* calcium titanium oxide (CaTiO3) [Cmcm, no. 63]: GW (G0W0@r2SCAN) calculated bandgap 4.0 eV; vs measured: CaTiO3 (Pnma): band gap = 3.24 eV (powder, diffuse reflectance)
* ScCoGe [Pnma]: r2SCAN calculated bandgap 0.0 eV
* BaPtUO6 [P-31c, no. 163]: r2SCAN calculated bandgap 1.4 eV
* C14H15NO5 [P1, no. 1]: r2SCAN+rVV10 calculated bandgap 3.0 eV
* Rb5AuBr4 [I4/mmm, no. 139]: r2SCAN+rVV10 calculated bandgap 3.2 eV
* TlLa5S8 [I-4]: HSE06 calculated bandgap 2.1 eV
* IrPtP [P21/c, no. 14]: HSE06 calculated bandgap 0.0 eV
* KMgUCl6 [P-31c, no. 163]: HSE06 calculated bandgap 3.3 eV
* Ca2(CN2)F2 [P-3m1]: GW (G0W0@r2SCAN) calculated bandgap 6.8 eV
* K2IrTa3O12 [R-3m, no. 166]: HSE06 calculated bandgap 0.0 eV
* CaAcPH2 [Cmcm, no. 63]: HSE06 calculated bandgap 1.3 eV
* C12H13FO4 [P21, no. 4]: HSE06 calculated bandgap 4.5 eV
* WMoSe4 [Cmm2, no. 35]: GW (G0W0@r2SCAN) calculated bandgap 1.4 eV; vs measured: Mo0.5W0.5Se2 (monolayer, P63/mmc): optical gap = 1.63 eV (monolayer, 12 K, photoluminescence)
* NiTa4S8 [P63/mmc, no. 194]: r2SCAN calculated bandgap 0.0 eV
* Hf5TiFe6 [Immm, no. 71]: r2SCAN calculated bandgap 0.0 eV
* Ca2Ni4As3P [P-4m2]: HSE06 calculated bandgap 0.0 eV